Simulation summary

Crystal; Symmetry; Case; Method; Remark; Result; measured
orthorhombic Fe3Al2; Fdd2; biaxial ε_∥ = -1.6%, (010) plane; PBEsol; -; "a-axis lattice constant 8.420 Å; b 12.39 Å; cell parameter along the c axis 4.531 Å; D_calc 6.223 g/cm³; average distance from each atom to its closest neighbor 2.430 Å; shortest Al nearest-neighbour distance 2.444 Å"; -
tetragonal Zr5Te4; I4/m; biaxial ε_∥ = -0.8%, (001) plane; vdW-DF-C09; -; calculated band gap 0.00 eV; -
cubic Ge2MnReO6; Fm-3m; -; r2SCAN; doubtful; "DOS near E_F (about ±0.2 eV) 0.338 states/eV per atom; spin polarization around the Fermi energy -14.28 %; highest spin moment of any atom 3.390 μB"; -
monoclinic TiPtO4; C2/m; -; r²SCAN+D3(BJ); -; formation energy from the elements -1.82 eV per atom; -
VZn5Ag2; I4/mmm; on the lattice of VAu5Ag2; HSEsol; -; calculated band gap 0.00 eV; -
orthorhombic In3GaP2Bi2; Amm2; -; MACE-MPA-0 (machine-learned potential); -; lowest zone-centre optic mode frequency (negative when imaginary) 32.41 cm^-1; -
hexagonal TiRu6Ge6; P6/mmm; with the lattice vectors of TiCo6Ge6; HSE06; -; net magnetic moment μ 0.25 μB per atom; -
monoclinic ZnSi2O5; C2/c; -; HSE06; doubtful: it includes the strain energy of another functional's geometry; formation energy from the elements -2.51 eV per atom; -
α-WC; -; ε_[11-20] = -1.5%, uniaxial; HSE06; -; "DOS near E_F (about ±0.2 eV) 0.086 states/eV per atom; strain energy 5.216 meV per atom; axial stress under uniaxial loading (tensile positive) -11.15 GPa"; -
Mn3Ni7; C2/m; -; PBEsol; not the ground state; mean atomic volume 10.9 Å^3/atom; -
rhombohedral In4B3N6P; R3m; -; PET-OMat-S (machine-learned potential); -; lowest zone-centre optic mode frequency (negative when imaginary) -216.9 cm^-1; -
cubic Fe3Ge; Pm-3m; +3% equibiaxial strain in (001), other strain components zero; PBEsol; -; "DOS near E_F (about ±0.2 eV) 0.838 states/eV per atom; Fermi velocity averaged over the Fermi surface 2.445 10⁵ m/s; spin polarization around the Fermi energy -52.49 %; highest spin moment of any atom 2.243 μB; strain energy 26.10 meV per atom; mean biaxial stress (tension positive) 11.19 GPa"; unstrained Fe3Ge (Pm-3m): ordered moment 2.2 μB (for Fe, by magnetisation measurements)
rhombohedral Ti2CoPtSi2; R3m; -; r2SCAN; -; bulk elastic modulus 162 GPa; -
tetragonal Fe7Pt2Co5; P4/mmm; -; PET-OMat-S (machine-learned potential); -; "single-crystal elastic constant C44 108.5 GPa; Poisson's ratio from the Hill-averaged bulk and shear moduli 0.322; aggregate compressional wave velocity V_P 5.224 km s⁻¹; polycrystalline transverse sound velocity 2.677 km s⁻¹; Debye temperature from elastic constants 387.8 K"; -
rhombohedral Bi3SbS2Te4; R3m; -; r²SCAN+D3(BJ); -; mean atomic volume 31.1 Å^3/atom; -
tetragonal TiMoIrO9; P4mm; -; SevenNet-l3i5 (machine-learned potential); -; mean atomic volume 14.2 Å^3/atom; -
monoclinic Ca2WTiO6; C2/m; -; HSE06; -; mean atomic volume 11.5 Å^3/atom; -
tetragonal In4GeO3; I4/mmm; -; MS-PBEl; doubtful: it includes the strain energy of another functional's geometry; formation energy from the elements -0.51 eV per atom; -
Ca3Zn2Ga; P-3m1; -; r2SCAN; -; formation energy from the elements -0.32 eV per atom; -
cubic HfMnRhNi; F-43m; -; PBEsol; -; formation energy from the elements -0.37 eV per atom; -
tetragonal Ca3ScAu4; P4/mmm; -; HSE06; -; DOS near E_F (about ±0.2 eV) 0.452 states/eV per atom; -
orthorhombic MnSb4; Fmmm; -; PBEsol; -; net magnetic moment μ 0.00 μB per atom; -
monoclinic RbZn2Cl5; C2; -; HSE06; -; conduction-band effective mass 0.45 m_0; -
tetragonal HfMn2Al5; I4/mmm; -; PBEsol; -; net magnetic moment μ 0.00 μB per atom; -
orthorhombic Fe3PtNi4; Pmmm; -; PET-OMat-S (machine-learned potential); without LO-TO splitting; highest optical phonon frequency at Γ 279 cm^-1; -
monoclinic ordered GaTe0.625Se0.375; Pm; Pm chemical order, 36% hetero-pairs; PBEsol+D3(BJ); doubtful: it includes the strain energy of another functional's geometry; formation energy from the elements -0.33 eV per atom; -
orthorhombic Ti2Co3NiAl10; Amm2; ε_[010] = +0.8%, uniaxial; MACE-MPA-0 (machine-learned potential); -; mean atomic volume 13.8 Å^3/atom; -
Ba2SrRhSe6; Fm-3m; -; r2SCAN; -; mean atomic volume 29.9 Å^3/atom; -
rhombohedral BiOF; R-3m; under 3 GPa; HSE06; -; mean atomic volume 15.0 Å^3/atom; BiOF (P4/nmm) at ambient pressure: volume 14.66 Å³/atom (diffraction)
triclinic Ba2SrCaSe3S; P1; -; N12; doubtful: it includes the strain energy of another functional's geometry; formation energy from the elements -1.87 eV per atom; -
rhombohedral TiBi2FeO6; R-3; biaxial ε_∥ = +3%, (0001) plane; PET-OMat-S (machine-learned potential); -; "strain energy 16.48 meV per atom; mean biaxial stress (tension positive) 6.453 GPa"; -
Ca2In3Cu2; C2/m; -; PET-OMat-S (machine-learned potential); -; mean atomic volume 23.0 Å^3/atom; -